Formula & Symmetry & Case & Functional & Remark & Result & measured \\
\hline
scandium gallium nitride (ScGaN$_{2}$) & P4/mmm & - & WC & - & V/N 10.5 A^3/atom & - \\
gallium aluminum nitride (GaAl$_{3}$N$_{4}$) & Pm & (010) in-plane biaxial strain of -1% & DFT (PBEsol) & - & frequency of the lowest Γ-point optical mode (negative values denote imaginary frequencies) 172.8 cm^-1; mean clamped-ion dielectric constant 4.830; isotropically averaged refractive index n(λ → ∞) 2.198 & - \\
X1-lutetium oxyorthosilicate & - & (001) in-plane biaxial strain of -0.75% & PET-OMat-S (machine-learned potential) & - & strain-induced change in total energy 1.447 meV per atom; average in-plane stress (tensile positive) -2.519 GPa & - \\
wurtzite cadmium telluride & P6$_{3}$mc & - & DFT-LDA & - & electron band mass 0.06 m₀ & CdTe (zincblende, F-43m): electron mass = 0.11 m_e (300 K) \\
HCrO$_{2}$ & I4/m & - & PBE+U & doubtful: it includes the strain energy of another functional's geometry & energy relative to the Cmcm phase 88.69 meV per atom & - \\
MnPdCoNi5 & Pmm2 & - & DFT (PBE) & - & net spin moment 1.06 μB/atom & - \\
CuNi2O3 & Cmcm & - & DFT (PBE) & - & V/N 9.5 A^3/atom & - \\
intermetallic BaMn$_{2}$Bi$_{2}$ & I4/mmm & (100) in-plane biaxial strain of +2.4% & r2SCAN meta-GGA & - & maximum local spin moment 4.146 μ_B & unstrained BaMn2Bi2 (ThCr2Si2-type, I4/mmm): ordered moment = 3.83 μB (single crystal, for Mn, 4 K, single-crystal neutron diffraction) \\
lead(II) oxide & - & free-standing 2D crystal, biaxially strained in plane by -0.5% & DFT (PBE) & - & strain-induced change in total energy 0.439 meV per atom; average in-plane stress (tensile positive) -0.279 N/m & - \\
Zr$_{2}$SiN$_{4}$ & Pm & - & PET-OMAD-S (machine-learned potential) & without LO-TO splitting & highest optical phonon frequency at Γ 929 cm^-1 & - \\
triiron silicide & Pm$\bar{3}$m & - & PET-OMat-S (machine-learned potential) & - & VRH shear modulus G 69.59 GPa; Hill-averaged Young's modulus 185.6 GPa; elastic stiffness constant C$_{11}$ 230.7 GPa; elastic stiffness constant C$_{12}$ 162.8 GPa; elastic stiffness constant C$_{44}$ 112.2 GPa; Poisson's ratio (Hill) 0.333 & Fe3Si (Fm-3m): shear modulus = 88 GPa (experimental value quoted from Rausch and Kayser), Young's modulus = 203.07 GPa \\
titanium niobium vanadium oxide (Ti$_{2}$NbVO$_{8}$) & Pmmm & - & DFT (PBE) & - & V/N 10.9 A^3/atom & - \\
GeSi$_{3}$ & P3m1 & (0001) in-plane biaxial strain of +3% & GFN1-xTB (tight binding) & - & directionally averaged hole effective mass (harmonic mean) 0.318 m₀; strain-induced change in total energy 20.38 meV per atom; average in-plane stress (tensile positive) 4.508 GPa & - \\
Si$_{2}$GeO$_{6}$ & C222 & (001) in-plane biaxial strain of -1% & rigid-ion Morse (force field) & - & V/N 14.8 A^3/atom & - \\
strontium aluminum zirconium oxide (SrAl$_{2}$ZrO$_{6}$) & R32 & - & DFT (PBE) & doubtful & directionally averaged hole effective mass (harmonic mean) 1.957 m₀ & - \\
SbNbBi2Br2 & P-6m2 & on the lattice of SbNbBi2I2 & PBE+D3(BJ) & - & electronic density of states near the Fermi level (within about 0.2 eV) 0.732 states/eV per atom & - \\
Sb$_{4}$SeTe$_{5}$ & R$\bar{3}$m & (001) in-plane biaxial strain of -1.5% & PET-OMat-S+D3(BJ) (machine-learned potential) & - & V/N 30.7 A^3/atom & - \\
intermetallic BaAu$_{5}$ & P6/mmm & +4.5% [1$\bar{1}$00] uniaxial strain, lateral dimensions fixed & r2SCAN meta-GGA & doubtful: the k-mesh, or the interpolation on it, may be too coarse & electronic density of states near the Fermi level (within about 0.2 eV) 0.445 states/eV per atom & - \\
Li4InVO6 & Cm & +0.5% biaxial strain in the (001) plane & LAK & - & computed band gap 2.93 eV & - \\
sodium magnesium aluminum selenide (NaMgAlSe$_{3}$) & C2/c & - & DFT (PBE) & doubtful: it includes the strain energy of another functional's geometry & enthalpy of formation -0.89 eV/atom & - \\
B3NP2 & P3m1 & +0.75% uniaxial strain along [11-20] & DFT (PBEsol) & - & directionally averaged hole effective mass (harmonic mean) 0.354 m₀ & - \\
cadmium zinc sulfide (CdZn$_{5}$S$_{6}$) & P3m1 & (0001) in-plane biaxial strain of +1.5% & PBE+D3 & - & computed band gap 1.77 eV & - \\
Ga$_{6}$P$_{2}$As$_{3}$Sb & Cm & [100], [010] shear strain component = +6.75% & PBE0@PBE & doubtful: a single step from semilocal orbitals may not be sound here & computed band gap 1.08 eV & - \\
PZT 50/50 & Amm2 & - & DFT (PBE) & - & V/N 14.4 A^3/atom & - \\
Sr2Bi2Se5 & P-3m1 & - & r2SCAN+rVV10 & - & directionally averaged hole effective mass (harmonic mean) 0.454 m₀ & - \\
lithium vanadium sulfide (Li$_{2}$VS$_{2}$) & P$\bar{4}$m2 & - & PET-OMat-S (machine-learned potential) & without LO-TO splitting & highest optical phonon frequency at Γ 410 cm^-1 & - \\
silver copper oxide (AgCu$_{7}$O$_{4}$) & R$\bar{3}$m & - & DFT (PBE) & - & a-axis length 6.142 angstrom; lattice parameter c 15.49 angstrom; crystallographic density D$_{x}$ 6.071 g/cm³; nearest-neighbor distance averaged over all atoms 1.890 angstrom; minimum distance from O to its nearest neighbors 1.835 angstrom; longest O bond length in the first coordination shell 1.905 angstrom & - \\
Cr$_{3}$CoS$_{4}$Br$_{4}$ & - & free-standing 2D crystal, +2.4% uniaxial strain along the shortest lattice vector, other dimensions fixed & PET-OMat-S (machine-learned potential) & - & strain-induced change in total energy 4.407 meV per atom; σ$_{2D}$ (uniaxial, tensile positive) 2.061 N/m & - \\
thortveitite-type indium germanate & - & under an applied pressure of 6 GPa & revPBE & - & V/N 13.3 A^3/atom & In2Ge2O7 (C2/m) at ambient pressure: volume = 12.54 Å³/atom (diffraction) \\
glaserite-type K$_{3}$NaSe$_{2}$O$_{8}$ & P$\bar{3}$m1 & ε_[1$\bar{1}$00] = -1.5%, uniaxial & r2SCAN meta-GGA & without LO-TO splitting & highest optical phonon frequency at Γ 930 cm^-1 & - \\
hexagonal diamond (carbon) & - & under an applied pressure of 8 GPa & PBE0@PBE & - & computed lowest direct bandgap 7.018 eV & C (diamond, Fd-3m) at ambient pressure: smallest direct gap = 7.02 eV (single crystal, 295 K, reflectance) \\
WMo3O8 & P-6m2 & +1% uniaxial strain along [1-100] & rev-vdW-DF2 & - & a-axis length 2.840 angstrom; lattice parameter c 19.96 angstrom; crystallographic density D$_{x}$ 7.195 g/cm³; nearest-neighbor distance averaged over all atoms 2.039 angstrom; minimum distance from W to its nearest neighbors 2.048 angstrom; longest W bond length in the first coordination shell 2.058 angstrom & - \\